First-principles data

## InCuLa2Se5 (space group Cmc21)
hybrid DFT (HSE06) results
calculated electronic band gap: 0.6 eV

## TaScMg2O6 (space group R3)
hybrid DFT (HSE06) results
atomic volume: 11 A^3/atom

## LuOBr (lutetium oxybromide) (space group R-3m)
HSE06+D3 results
calculated smallest direct gap: 5.19 eV
theoretical density: 7.81 g/cm^3
energy relative to the most stable decomposition products: -85 meV/atom

## Hg2SnSe4 (space group I-4)
hybrid DFT (HSE06) results
calculated smallest direct gap: 1.01 eV

## B2O3 (boron oxide) (space group Cc)
r2SCAN+rVV10 results
atomic volume: 10 A^3/atom
measured: B2O3 (P3121): volume = 9.05 Å³/atom (diffraction)

## PtK2Br5 (space group Cmcm)
r2SCAN+rVV10 results
atomic volume: 32 A^3/atom

## NaBa2O(BO3) (space group C2/c)
DFT (r2SCAN) results
total magnetic moment per atom: 0.0 Bohr magnetons per atom

## Mn2V3 (space group P4/nmm)
DFT (r2SCAN) results
theoretical density: 6.54 g/cm^3
energy of cohesion: 4.22 eV/atom
Fermi-level density of states: 0.824 per eV per atom

## CsLi2NbS4 (space group I-42m)
DFT (r2SCAN) results
atomic volume: 26 A^3/atom

## Mn2Co4SnSi (space group P4/mmm)
DFT-PBE results
formation energy: -0.2 eV/atom

## SiHF3 (trifluorosilane) (space group R3m)
optB86b-vdW results
theoretical density: 1.88 g/cm^3

## SBr2 (sulfur dibromide) (space group P21)
rev-vdW-DF2 results
theoretical density: 3.62 g/cm^3
energy relative to the most stable decomposition products: 117 meV/atom

## Mn2CuF6 (space group P21/c)
DFT (r2SCAN) results
theoretical density: 4.30 g/cm^3
energy relative to the most stable decomposition products: 11 meV/atom
energy of cohesion: 4.28 eV/atom

## CuF6 (space group R-3)
DFT (r2SCAN) results
atomic volume: 12 A^3/atom

## LaRbF4 (space group Pnma)
hybrid DFT (HSE06) results
atomic volume: 17 A^3/atom
measured: volume = 16.84 Å³/atom (295 K, diffraction)

## Fe2Ga5 (space group P4/mbm)
DFT (r2SCAN) results
atomic volume: 15 A^3/atom

## V2ZrLi2O5 (space group C2/c)
DFT (r2SCAN) results
total magnetic moment per atom: 0.0 Bohr magnetons per atom

## Li4GeO4 (space group Cmcm)
DFT-PBE results
formation energy: -2.0 eV/atom

## Al4PtRh2Ru (space group I4/mmm)
DFT (r2SCAN) results
theoretical density: 9.46 g/cm^3
energy of cohesion: 5.73 eV/atom
Fermi-level density of states: 0.24 per eV per atom

## CdAcRbTe3 (space group Cmcm)
DFT (r2SCAN) results
theoretical density: 5.48 g/cm^3
energy relative to the most stable decomposition products: 8 meV/atom
energy of cohesion: 3.40 eV/atom

## ZrPt2Zn (space group Fm-3m)
DFT (r2SCAN) results
theoretical density: 13.70 g/cm^3
energy of cohesion: 5.53 eV/atom
Fermi-level density of states: 0.46 per eV per atom

## TiWO4 (space group I41md), transition: Curie
r2SCAN+U fit to orders, mean field results
T_C^MFA (total-energy mapping): 228 K

## TlAlSe3 (space group Cc)
HSEsol results
total magnetic moment per atom: 0.0 Bohr magnetons per atom

## BiKP2S6 (space group P21)
G0W0 from r2SCAN (with r2SCAN's spin-orbit coupling added) results
calculated minimum direct band gap (G0W0+SOC): 2.96 eV
calculated energy of the minimum direct gap above E_g in G₀W₀ with SO coupling: 0.18 eV